First-principles data

A (110)-oriented film of ScPtAgZn (around 9 angstroms thick, outermost silver swapped out for gold) was studied in BLYP, where its vacuum work function equals 3.89 eV.

A neutral missing La atom (v_La) (site 2 of 2) in La3TiAl2O9 (Cmmm) (30 atoms per supercell) was studied in r2SCAN, where its D(E) averaged from about 0.4 eV below to about 0.4 eV above EF equals 0.354 states/eV per atom, its spin polarisation in the vicinity of the Fermi level equals -23.14 %, its net spin magnetisation per cell equals 0.896 μB and its maximum spin magnetic moment on a single atom equals 0.097 μB.

Within r2SCAN, Ba4CuPt7 (C2221) (pair arrangement: intermediate) is found to have a D(E) averaged from about 0.4 eV below to about 0.4 eV above EF of 0.417 states/eV per atom and an energy of the pair relative to the two isolated defects of 0.009 eV.

Li substituting for Fe in B2 CoFe (Pm-3m) (1 in 16) was studied in r2SCAN, where its lattice parameter along the a axis equals 2.832 Å, its mean dopant–neighbour distance over the 8 closest atoms equals 2.481 Å and its relative variation of the volume per atom equals -0.707 %.

a (010)-oriented Ag2PdO2 surface (Immm) (slab thickness = 9.0 Å) was studied in LDA (remark: doubtful: it includes the strain energy of another functional's geometry), where its surface energy γ equals 1.07 J/m².

A two-dimensional crystal of MoSSe (Pmma) (2L) was studied in rev-vdW-DF2, where its conduction band minimum below the vacuum level equals 4.36 eV.

A neutral Al-on-Cu antisite in Ru2PtCuAl2 (Cmmm) (24-atom cell) was studied in PBEsol, where its D(E) averaged from about 0.4 eV below to about 0.4 eV above EF equals 0.692 states/eV per atom.

A P-for-S substitution (P_S) in cooperite (PtS) (+1.5% biaxial strain in the (001) plane, 1/16 doping) was studied in r2SCAN, where its calculated widest band gap in the vicinity of the Fermi level equals 0.866 eV and its calculated HOMO-LUMO gap equals 0.000 eV. Experimentally, undoped PtS (P42/mmc) has a band gap of 1.4 eV (powder, diffuse reflectance).